As measured, undoped Cu2ZnGeS4 (kesterite, I-4) has a band gap of 1.85 eV (direct). According to TM, Nb substituting for Ge in kesterite Cu2ZnGeS4 [I-4] (1 in 4) has a calculated largest gap near EF of 0.572 eV and a calculated energy separation between the highest filled and lowest empty states of 0.000 eV. Measurements on MgMoO4 (C2/m) find an optical gap of 4.97 eV (the energy at which the edge's Urbach tails converge, from 100 to 500 K, by optical absorption, on a single crystal). According to DSH, Pd substituting for Mg in wolframite-type MgMoO4 [P2/c] (1 in 4) has a calculated largest gap near EF of 3.893 eV, a calculated energy separation between the highest filled and lowest empty states of 3.893 eV, a net spin magnetic moment per cell of 2 μ_B and a largest local magnetic moment (spin contribution) of 1.496 μ_B. At the HSE06 level, the point defect H_i^0 in Al1 Co1 Ir1 Ta1 [R3m, rhombohedral] (cell size N_atoms = 32) shows a calculated largest gap near EF of 0.710 eV, a calculated energy separation between the highest filled and lowest empty states of 0.102 eV, a net spin magnetic moment per cell of 1 μ_B and a largest local magnetic moment (spin contribution) of 1.811 μ_B. Measurements on O8 Ta2 Zn3 (C2/c) find a band gap of 4.5 eV (powder, UV-Vis diffuse reflectance). At the HSEsol+SOC level, O8 Ta2 Zn3 [C2/c, monoclinic] shows a calculated largest gap near EF of 5.353 eV and a calculated energy separation between the highest filled and lowest empty states of 5.353 eV. Measurements on AgInSe2 (I-42d) find a band gap of 1.24 eV (chalcopyrite, 300 K). At the HISS level, chalcopyrite silver indium diselenide [I-42d, tetragonal] shows a calculated largest gap near EF of 1.451 eV and a calculated energy separation between the highest filled and lowest empty states of 1.451 eV. At the HSE06 level, the point defect H_O in Ba1 C1 F2 Mn1 O3 [P63/m, hexagonal] (1 out of 18) shows a calculated largest gap near EF of 2.770 eV, a calculated energy separation between the highest filled and lowest empty states of 2.387 eV, a net spin magnetic moment per cell of 31 μ_B and a largest local magnetic moment (spin contribution) of 4.371 μ_B. At the GW (G₀W₀@r2SCAN) level, orthorhombic zinc silicon nitride shows a calculated largest gap near EF of 5.129 eV and a calculated energy separation between the highest filled and lowest empty states of 5.129 eV. According to GW (G₀W₀@r2SCAN), silicon-site vanadium in Cu2 Hg1 S4 Si1 [Pmn21, orthorhombic] (1 out of 4) has a calculated largest gap near EF of 0.711 eV and a calculated energy separation between the highest filled and lowest empty states of 0.711 eV. According to N12-SX, the point defect Ga_In^0 in As3 Ga6 In2 Sb5 [Fmm2, orthorhombic] (cell size N_atoms = 32) has a calculated largest gap near EF of 0.496 eV and a calculated energy separation between the highest filled and lowest empty states of 0.496 eV. At the rev-vdW-DF2 level, B1 Mg2 N3 Zn1 [P63/mmc, hexagonal] shows a calculated largest gap near EF of 0.952 eV and a calculated energy separation between the highest filled and lowest empty states of 0.952 eV. As measured, Al2 Fe3 Si3 (P-1) has a band gap of 0.18 eV (polycrystal, Arrhenius plot of resistivity). According to rMS-RPBEl, Al2 Fe3 Si3 [P-1, triclinic] has a calculated largest gap near EF of 0.418 eV and a calculated energy separation between the highest filled and lowest empty states of 0.418 eV. According to PBEsol, an ultrathin sheet of In2 Se1 Te1 has a calculated largest gap near EF of 1.127 eV and a calculated energy separation between the highest filled and lowest empty states of 1.127 eV. According to HSEsol, zinc aluminate spinel [Fd-3m, cubic] has a calculated largest gap near EF of 5.885 eV and a calculated energy separation between the highest filled and lowest empty states of 5.885 eV. According to HSE06+D3(BJ), the point defect v_Br^0 (site 2 of 2) in titanium dibromide [C2/m, monoclinic] (cell size N_atoms = 36) (remark: doubtful: the cells may be in different spin or electronic states, so their differences needn't come from the stated change) has a calculated largest gap near EF of 0.920 eV. According to HSE06+D3(BJ), the point defect v_S^0 (next to 2 Hf and 1 Zr) in Hf3 S2 Se6 Zr1 [Cm, monoclinic] (cell size N_atoms = 36) has a calculated largest gap near EF of 1.472 eV and a calculated energy separation between the highest filled and lowest empty states of 0.000 eV. As measured, GaP0.5As0.5 (alloy, F-43m) has a band gap of 2.05 eV. According to DD-RSH-CAM+SOC, As1 Ga2 P1 [Pmc21, orthorhombic] has a calculated largest gap near EF of 1.808 eV and a calculated energy separation between the highest filled and lowest empty states of 1.808 eV.